DFT results

Task: estimate the GFN1-xTB (tight binding) result for rhombohedral PbGe₉ (R3m).
Answer: average volume per atom 25.9 Å3/atom

Q: What does r2SCAN+D3(BJ)-ATM give for antifluorite dirubidium selenide (Fm-3m) (+1.6% equibiaxial strain in (110))?
A: The calculated E_g^dir is 2.487 eV.

Q: What does r2SCAN give for orthorhombic NbCoCu (Imma)?
A: The magnetic moment per atom is 0.74 μB per atom.

Q: What does GFN1-xTB (tight binding) give for tetragonal In₅AlP₆ (P-4m2)?
A: The C44 is 34.70 GPa, the Poisson's ratio ν_H in the Hill approximation is 0.329, the empirically predicted hardness H_V is 4.033 GPa, the polycrystalline longitudinal sound velocity is 4.960 km s⁻¹, the isotropic aggregate V_S is 2.505 km s⁻¹ and the elastic-constant Debye temperature T_D is 283.8 K.

Q: What does r2SCAN give for ScAg2NiF7 (Imma)?
A: The maximum local spin moment is 1.760 μ_B.

Task: estimate the PET-OMat-S (machine-learned potential) result for δ-iron monoselenide.
Answer: average volume per atom 16.7 Å3/atom
As measured, it has a volume of 17.06 Å³/atom (diffraction).

Q: What does r2SCAN give for rutile titanium(IV) oxide (P4₂/mnm) (+1.5% equibiaxial strain in (100))?
A: The calculated E_g^dir is 2.218 eV.
Experiment gives unstrained TiO2 (rutile, P42/mnm) a smallest direct gap of 3.2 eV.

Q: What does LDA give for rhombohedral CdHfBr₆ (R3) (remark: doubtful)?
A: The electron effective mass is 0.80 m_e.

Task: estimate the PBEsol result for marcasite-type OsP2 (Pnnm).
Answer: average volume per atom 14.6 Å3/atom
As measured, it has a volume of 14.45 Å³/atom (120 K, diffraction).

Q: What does PBE+D4 give for trigonal MgZn₂O₃ (P-3m1) (pressure: 6 GPa)?
A: The average volume per atom is 9.4 Å3/atom.

Task: estimate the PBEsol result for ScGeSbTe4 (P2).
Answer: formation energy per atom -0.39 eV/atom

Task: estimate the PBE result for Sn2GeSi (R3m).
Answer: mean density of states in a window of roughly ±0.2 eV centred on E_F 0.187 states/eV per atom

Q: What does WC give for InAl3O6 (Cm) (-2.25% biaxial strain in the (100) plane, other dimensions held)?
A: The calculated E_g^dir is 3.672 eV.

Q: What does PBE give for orthorhombic zirconium orthogermanate (Cmmm) (remark: doubtful)?
A: The wavenumber of the lowest-lying optical phonon at the Brillouin zone centre (negative if imaginary) is 132.0 cm⁻¹, the mean clamped-ion dielectric constant is 4.968 and the static refractive index n(0) averaged over directions is 2.229.

Q: What does rigid-ion Morse (force field) give for orthorhombic zinc metasilicate (Imm2) (relaxed from the Imm2 structure)?
A: The average volume per atom is 9.1 Å3/atom.
Measurements on ZnSiO3 (C2/c) find a volume of 11.05 Å³/atom (diffraction).

Task: estimate the r2SCAN result for tetragonal Cs₃TaO₈ (I-42m) (-1.5% equibiaxial strain in (110)).
Answer: electron effective mass 1.18 m_e

Task: estimate the PBEsol result for KPb2PCl2 (P-6m2) (at 8 GPa).
Answer: average volume per atom 23.9 Å3/atom

Q: What does HSE06 give for monoclinic BiSbS₃ (C2)?
A: The calculated E_gap is 1.96 eV.

Task: estimate the SevenNet-l3i5 (machine-learned potential) result for tetragonal Cu₂NCl (P-4m2) (remark: doubtful: it relaxed to a cell whose proportions differ from the given one's by over 8%).
Answer: C11 64.92 GPa, C12 47.64 GPa, C13 56.59 GPa, C33 144.8 GPa and C44 -4.29 GPa

Task: estimate the PET-MAD-S 1.6 (machine-learned potential) result for cubic Zr₆NiZn (Pm-3) (-0.8% [111] uniaxial strain).
Answer: average volume per atom 20.1 Å3/atom

Task: estimate the PBE result for monoclinic Ga₂Al₂GeO₈ (C2/m) (-1.2% [001] uniaxial strain).
Answer: hole conductivity effective mass (directional harmonic mean) 3.735 m_e, E_strain 1.164 meV per atom and uniaxial normal stress (compression negative) -2.667 GPa

Q: What does GLLB-SC give for rhombohedral K₃Cu₃As₂ (R-3m)?
A: The electron effective mass is 0.49 m_e.

Task: estimate the PBEsol result for tetragonal copper iron tin selenide (I-42m) (+1.5% equibiaxial strain in (001)).
Answer: mean density of states in a window of roughly ±0.4 eV centred on E_F 0.412 states/eV per atom, maximum local spin moment 2.923 μ_B, E_strain 2.146 meV per atom and ⟨σ_∥⟩ (tension positive) 1.011 GPa

Task: estimate the PBE+U result for tetragonal Ba₂RuCrO₆ (I4/mmm).
Answer: average volume per atom 13.1 Å3/atom